Computed values

| Crystal | Symmetry | System | Method | Remark | Result | measured |
|---|---|---|---|---|---|---|
| LiPdIn2 | #225 | - | PBEsol | - | density 8.267 g/cm³; mean distance to the nearest neighbour 2.818 Å; lattice constant a 6.508 Å; mean distance from the In site to its 8 nearest neighbours 2.818 Å | - |
| orthorhombic BiNiO3 | #62 | +2% biaxial strain in the (001) plane | LDA | - | longest distance from Bi to its first shell of neighbours 2.563 Å; strain normal to the (001) plane -2.385 % | - |
| Sr4PdO6 | #167 | on the lattice of Ca4PdO6 | PBE | - | lowest optical phonon at the zone centre (negative if imaginary) 84.00 cm⁻¹; mean electronic relative permittivity 5.114; long-wavelength refractive index (mean over directions) 2.261 | - |
| Pb6SSe3Te2 | #6 | -3% uniaxial strain along [001] | PET-OMat-S (machine-learned potential) | - | energy relative to the unstrained cell 3.048 meV/atom; uniaxial stress, positive in tension -0.990 GPa | - |
| GeSb2Se4 | - | free-standing 2D crystal | HSE06@PBE | doubtful | electron affinity 5.4 eV | - |
| GaAs | - | - | GW (G0W0@PBE) | - | computed smallest direct gap 0.987 eV | band gap 1.42 eV (zincblende, 300 K, spectroscopic ellipsometry) |
| ZrO2 | #68 | on the lattice of TiO2 | HSE06 | - | computed band gap 5.5 eV | ZrO2 (phase not stated): band gap 5.8 eV (gate oxide) |
| TiSnS4 | - | free-standing 2D crystal | rVV10 | - | electron affinity 6.5 eV | - |
| Lu2RhCoC2 | #47 | -0.75% biaxial strain in the (100) plane | PBEsol | - | computed band gap 0.0 eV | - |
| BaSrCuO3 | Imm2 | -0.75% biaxial strain in the (001) plane | PBEsol | - | longest distance from O to its first shell of neighbours 2.001 Å; strain normal to the (001) plane 0.519 % | - |
| NbMoN2 | #44 | +3% biaxial strain in the (001) plane | r2SCAN+rVV10 | - | density of states within about 0.2 eV of the Fermi level 0.368 states/eV per atom | - |
| YSc4InN6 | #5 | - | SevenNet-l3i5 (machine-learned potential) | - | volume 12 Å³ per atom | - |
| LuAu2In | #225 | - | r²SCAN | - | volume 20 Å³ per atom | volume 19.84 Å³/atom (diffraction) |
| zinc blende ZnS | #216 | -0.8% uniaxial strain along [001] | PW91 | - | computed band gap 2.0 eV | unstrained ZnS (zinc blende, F-43m): band gap 3.68 eV (direct, bulk) |
| Ge2BiGaTe5 | P3m1 | - | LDA | - | density of states within about 0.2 eV of the Fermi level 0.379 states/eV per atom | - |
| Cd2Ge2N3I3 | R3 | - | r²SCAN | - | density 5.355 g/cm³; mean distance to the nearest neighbour 2.299 Å; lattice constant a 5.768 Å; lattice constant c 25.60 Å; mean distance from the I site to its 2 nearest neighbours 3.116 Å | - |